Calculated properties

According to rev-vdW-DF2, calcite-type FeBO3 has a theoretical band gap of 0.74 eV.
According to HSE06+D3, the barium lanthanum indium sulfide BaLa2In2S7 (Pbam, orthorhombic) has a theoretical band gap of 2.12 eV.
At the HISS level, CdCl2-type CoCl2 (on the r2SCAN+U+rVV10 structure) shows a theoretical band gap of 5.32 eV. As measured, CoCl2 (R-3m) has an optical gap of 3.35 eV (single crystal, charge-transfer absorption edge).
According to RPBE, scheelite-type CaMoO4 (I41/a) has a theoretical band gap of 3.45 eV. Experiment gives it a band gap of 3.79 eV (tetragonal scheelite, powder, UV-vis diffuse reflectance).
According to evGW0, Bi2ZnB2O7 (Pba2) (on the r2SCAN structure) has a theoretical band gap of 4.53 eV. When Bi2ZnB2O7 (phase not stated) is measured, the band gap is 3.03 eV.
According to r²SCANh, delafossite CuInO2 (R-3m, rhombohedral) has a theoretical band gap of 1.48 eV.
According to DD-r²SCANH with spin-orbit coupling, the potassium mercury tin sulfide K2Hg3Sn2S8 (Aea2, orthorhombic) (on the r2SCAN+rVV10 structure) has a theoretical band gap of 2.69 eV. Measurements on it find a band gap of 2.39 eV (α, orthorhombic).
At the r²SCANh level, orthorhombic LuFeO3 (Pnma) (on the r2SCAN+U structure) shows a theoretical band gap of 3.12 eV. Measurements on it find an optical gap of 2.06 eV (taking the gap as direct, at an unstated temperature, from a Tauc plot of absorbance, on a powder).
At the SCAN level, CaC2-type SrC2 shows a theoretical band gap of 1.95 eV.
According to G₀W₀@r²SCAN, the barium mercury selenide BaHgSe2 (Pmc21, orthorhombic) (on the r2SCAN+rVV10 structure) has a theoretical band gap of 1.93 eV. Experiment gives BaHgSe2 (Pmc21) a band gap of 1.56 eV (optical diffuse reflectance spectroscopy).
At the PBE0 level, chalcopyrite LiInTe2 shows a theoretical band gap of 2.93 eV. As measured, LiInTe2 (I-42d) has a band gap of 1.5 eV (tetragonal, direct).
According to r²SCAN0, α-V2O5 (Pmmn, orthorhombic) has a theoretical band gap of 4.67 eV. In experiments on it, the band gap is 2.4 eV.